When Sb₈Te₃Se₉ (Pm, no. 6) is calculated with hybrid DFT (HSE06), the computed smallest direct gap is 0.916 eV. When fluorite-type cobalt disilicide (Fm3̄m, no. 225) (-1.6% biaxial strain in the (110) plane) is calculated with GFN1-xTB (tight binding), the volume is 13.5 Å³/atom. Measurements on unstrained CoSi2 (Fm-3m) find a volume of 12.87 Å³/atom (diffraction). When LiCdN (P2₁/c, no. 14) is calculated with SevenNet-l3i5+D3(BJ) (machine-learned potential), the volume is 13.4 Å³/atom. We ran MACE-MPA-0 (machine-learned potential) on GeBi2S2Te2 (I-4m2) and found that its volume is 29.0 Å³/atom. We ran SevenNet-0 (machine-learned potential) on hcp copper (+1.6% biaxial strain in the (0001) plane, other dimensions held) and found that its lowest optical phonon at the zone centre (negative if imaginary) is 101.3 cm⁻¹. We ran DFT (PBEsol) on AgCuIn (I4mm, no. 107) and found that its volume is 16.5 Å³/atom. We ran DFT (PBE) on MgZn3O4 (P3m1) and found that its hole mass (harmonic mean over directions) is 0.627 m_e. When ZrNiAuIn (P4mm, no. 99) is calculated with DFT (PBE), the volume is 18.6 Å³/atom. We ran DFT-LDA on InTaS₂Se₂ (Pm, no. 6) (remark: doubtful: the gap is so narrow that the bands may be crossed or inverted) and found that its computed smallest direct gap is 0.343 eV. When Ge₂SbGaS₅ (P3m1, no. 156) is calculated with vdW-DF-C09, the volume is 20.5 Å³/atom. We ran HSE06@PBE on HfGeSi₂O₈ (Pmmm, no. 47) (at 5 GPa) and found that its computed band gap is 3.73 eV. When TlCoZrF7 (Cmcm) is calculated with DFT (r2SCAN), the largest spin moment on one atom is 2.770 μB. When In₂AlAs₃ (P3m1, no. 156) (-3% uniaxial strain along [1-100], other dimensions held) is calculated with HSE03, the computed band gap is 0.91 eV. We ran DFT-LDA on a sheet of Zr2Se3S3 (-2% biaxial strain in its plane) and found that its mean distance to the nearest neighbour is 2.405 Å, its height between the outermost atoms is 6.326 Å, its shortest distance from Se to its first shell of neighbours is 2.265 Å and its longest distance from Se to its first shell of neighbours is 2.742 Å. We ran PET-OMAD-S (machine-learned potential) on Ba3SrZr2Nb2O12 (I4mm) (+1% uniaxial strain along [001], other dimensions held) and found that its energy relative to the unstrained cell is 1.370 meV/atom and its uniaxial stress, positive in tension is 3.098 GPa. We ran DFT (PBEsol) on WV₃O₈ (Cmmm, no. 65) and found that its density of states within about 0.4 eV of the Fermi level is 0.471 states/eV per atom, its spin polarisation near the Fermi level is 72.58 % and its largest spin moment on one atom is 1.538 μB. When Fe₈PtNi₃ (P3̄m1, no. 164) is calculated with AM05, the density of states within about 0.4 eV of the Fermi level is 1.127 states/eV per atom, the spin polarisation near the Fermi level is -46.39 % and the largest spin moment on one atom is 2.648 μB. When silicon is calculated with DFT (PBEsol), the volume is 20.0 Å³/atom. In experiments on it, the volume is 20.02 Å³/atom (diffraction). When a sheet of diindium tritelluride (+0.75% biaxial strain in its plane) is calculated with DFT (PBE), the work function is 5.43 eV. We ran DFT (PBEsol) on HfZrTa2S8 (P422) (remark: doubtful: the average over energy may be far from the value at the Fermi level itself, and can even change the other way) and found that its density of states within about 0.4 eV of the Fermi level is 0.568 states/eV per atom. We ran DFT (PBEsol) on MnCrP₂ (P6̄m2, no. 187) (at 3 GPa) and found that its net magnetic moment is 0.00 μB/atom. When CaPbTi₂O₆ (Pmm2, no. 25) is calculated with WC (remark: doubtful), the mean electron effective mass is 0.80 m_e. We ran PW91 on GeSi₅ (P3m1, no. 156) and found that its computed smallest direct gap is 1.455 eV. We ran rev-vdW-DF2 on Ga₄TeSe₂S (Cm, no. 8) (+1.2% biaxial strain in the (001) plane) and found that its hole mass (harmonic mean over directions) is 0.307 m_e, its energy relative to the unstrained cell is 1.405 meV/atom and its mean in-plane stress, positive in tension is 0.877 GPa. When HfTi₂C₃ (P3̄m1, no. 164) is calculated with DFT (PBE) (remark: without LO-TO splitting), the highest zone-center phonon frequency is 680 cm-1. We ran DFT (PBEsol) on CuPt-ordered InGaAs₂ and found that its lattice constant a is 4.160 Å, its lattice constant c is 20.44 Å, its density is 5.438 g/cm³, its mean distance to the nearest neighbour is 2.506 Å, its shortest distance from In to its first shell of neighbours is 2.587 Å and its longest distance from In to its first shell of neighbours is 2.630 Å. When Li₂SnN₂ (P3̄m1, no. 164) is calculated with MACE-MPA-0 (machine-learned potential), the lowest optical phonon at the zone centre (negative if imaginary) is 212.2 cm⁻¹. When potassium niobium oxide (R3̄, no. 148) is calculated with DFT (PBE), the volume is 15.7 Å³/atom. Measurements on KNbO3 (P4mm) find a volume of 12.98 Å³/atom (diffraction). We ran DFT (r2SCAN) on magnesium zirconate (Cm, no. 8) (-3.6% biaxial strain in the (001) plane) (remark: doubtful) and found that its mean electron effective mass is 1.54 m_e. When Sr₂Ni₂O₅ (P4/mmm, no. 123) is calculated with DFT (PBE), the net magnetic moment is 0.33 μB/atom. We ran DFT (r2SCAN) on aluminium tantalate (Cm, no. 8) (Cm order with 50% unlike pairs) and found that its volume is 12.7 Å³/atom. In experiments on AlTaO4 (C2/m), the volume is 11.73 Å³/atom (diffraction). We ran DFT (PBEsol) on Sr3Ru2O5Br2 (I4/mmm) (-1.5% biaxial strain in the (001) plane) and found that its lattice constant a is 3.904 Å, its lattice constant c is 26.55 Å, its density is 5.785 g/cm³, its mean distance to the nearest neighbour is 2.324 Å, its shortest distance from Sr to its first shell of neighbours is 2.543 Å and its longest distance from Sr to its first shell of neighbours is 2.958 Å.